DFT results

r2SCAN run on Pb3O4 [Pbam], (100)-plane biaxial strain: +0.75% finished: calculated E_gap = 1.3 eV; vs lab value: unstrained Pb3O4 (P42/mbc): band gap = 2.1 eV (powder, optical)
r2SCAN run on Mg5ZnO6 [P4/mmm], under biaxial strain of +3% in the (001) plane, other dimensions fixed finished: mean NN distance = 2.099 Å, d_min(Zn–first shell) = 2.128 Å, maximum first-shell Zn–neighbour separation r_max = 2.169 Å